Calculated properties

PBEsol gives orthorhombic NbBiO4 (Cmc21) ((001) plane strained biaxially by +1.5%) a theoretical Eg^dir of 2.695 eV. When unstrained NbBiO4 (P-1) is measured, the band gap is 3.36 eV (powder, diffuse reflectance).
PBEsol+U gives tetragonal VCa2O4 (I-42d) (antiferromagnetic order between adjacent (001) planes) a net magnetization of 0.00 Bohr magnetons per atom.
r²SCAN+D3(BJ) gives monoclinic C6HBr2N3O6 (C2) an E_f of -0.06 eV per atom.
PBEsol gives CuAu-I-type MnPt (remark: doubtful: the run may have ended in a false, metastable or unconverged electronic or spin state) a DOS near EF (about ±0.4 eV) of 0.631 states/eV per atom and a maximum spin magnetic moment on a single atom of 3.499 μ_B. Experimentally, MnPt (P4/mmm) has an ordered moment of 4.3 μB (tetragonal, for Mn, 290 K).
HSE06@PBE predicts that a two-dimensional crystal of Pb2SSe (remark: doubtful) has an electron affinity χ of 2.75 eV.
r2SCAN predicts that RuPt5 (C2/m) (at 16 GPa) has an elastic Debye temperature θD of 331.3 K.
HSE03 predicts that trigonal Mo2S2SeTe (P3m1) ((0001) plane strained biaxially by -1%) has a theoretical energy gap of 0.91 eV.
r²SCAN+D3(BJ) gives monoclinic SiO2 (P21) (+3% [100]/[010] shear strain) an average electron effective mass of 0.54 m0. Experiment gives SiO2 (amorphous) an electron mass of 0.5 m_e (film, tunnelling effective mass, thermally grown thin oxide, Fowler-Nordheim tunnelling).